Formula; Symmetry; Case; Functional; Volume [Å³/atom]; experiment
cubic Lu3CdO; #221; -; r2SCAN; 19.9; -
orthorhombic Al3BN4; #31; -; HSE06; 9.1; -
Cu3TaTe4; Pc; -; r2SCAN; 24.5; -
trigonal Sc2Zr3N4; #164; -; r2SCAN; 13.1; -
orthorhombic Ba3ScN3; #64; -; r2SCAN; 20.8; -
rhombohedral MgGa2Te2Se2; #166; -; r2SCAN+rVV10; 27.6; -
tetragonal La3Cu2O6; #139; -; r2SCAN; 14.1; -
triclinic K6NaGeVO8; #2; -; HSE06; 17.8; -
hexagonal ScBeB; #194; -; r2SCAN; 11.6; -
cubic LuHf3Pt4Sn4; #215; -; r2SCAN; 21.7; -
tetragonal TlInGaPb3; #129; -; r2SCAN; 28.2; -
orthorhombic GdRuZnB6; #55; -; r2SCAN; 9.8; -
tetragonal Li2SrPbV2O8; #81; -; r2SCAN; 13.8; -
Ti2Be2C3; P63/mmc; -; r2SCAN; 8.9; -
CuGaTeSe; Pmm2; -; r2SCAN; 24.5; -
tetragonal Sc2Ni2SnTe; #115; -; r2SCAN+rVV10; 18.6; -
trigonal Ru7Pd5As36; #147; -; r2SCAN; 19.5; -
Mn2Ga3AlO8; R-3m; -; r2SCAN+U; 10.6; -
CrZrV2O6; Ibca; -; r2SCAN; 11.0; -
CaPo; Fm-3m; -; PBEsol; 33.6; -
cubic Ca4SiN4; #215; -; PBEsol; 14.0; Ca4SiN4 (P21/c): volume = 15.05 Å³/atom (293 K, diffraction)
tetragonal KNaEuNbO5; #129; -; r2SCAN; 14.7; -
WMoN; Pbcm; -; r2SCAN; 12.0; -
VO2(M1); P21/c; no spin; r2SCAN+U; 9.7; VO2 (P21/c): volume = 9.84 Å³/atom (diffraction)
orthorhombic Ca3Al4; #71; -; r2SCAN; 25.3; -
rhombohedral Rb6BaSnNb6O21; #146; -; r2SCAN; 13.6; -
tetragonal MgHgZn2Se4; #121; -; r2SCAN+rVV10; 24.8; -
AuCu3-type YSn3; Pm-3m; -; r2SCAN; 25.9; -
orthorhombic ZnAl2SiN4; #31; -; r2SCAN; 10.3; -
HfSeS; R3m; -; HSE06+D3; 23.1; -
trigonal Ti6Ge2N9; #164; -; r2SCAN; 10.4; -
MgTe2; Pbca; -; r2SCAN+rVV10; 29.5; MgTe2 (Pa-3): volume = 28.89 Å³/atom (diffraction)